Calculated properties

LiSb$_{3}$O$_{4}$Br$_{2}$ (Amm2, #38), lattice parameters set to LiSb$_{3}$O$_{4}$Cl$_{2}$ values | r2SCAN+D4 | theoretical energy gap: 1.95 eV
Cd5SSeTe3 (R3m), R3m order with 21% unlike pairs | HSE06 hybrid DFT | theoretical energy gap: 1.00 eV
AlCuTa (Imma, #74) | HISS | theoretical energy gap: 0.00 eV
AuCuRu$_{4}$Sc$_{6}$ (I4/mmm, #139), +4.5% [100]/[001] shear strain | DFT-LDA | theoretical energy gap: 0.00 eV
Ga$_{2}$MgSe$_{4}$ (P$\bar{4}$2m, #111), lattice parameters set to MgIn$_{2}$Se$_{4}$ values | MS-B86bl | theoretical energy gap: 1.09 eV [experiment: unstrained Ga2MgSe4 (defect chalcopyrite-like, tetragonal, I-4): band gap = 2.96 eV (powder, 300 K, UV-Vis-NIR diffuse reflectance)]
PbO (Fm-3m), on the lattice of BaO | r2SCAN meta-GGA | theoretical energy gap: 0.25 eV [experiment: unstrained PbO (α, P4/nmm): band gap = 1.96 eV (direct)]
CaIn2CdCl6 (R3) | DFT-LDA | theoretical energy gap: 3.10 eV
NiCr$_{3}$ (Pm$\bar{3}$n, #223), biaxially strained by -0.5% in the (001) plane | r2SCAN meta-GGA | theoretical energy gap: 0.00 eV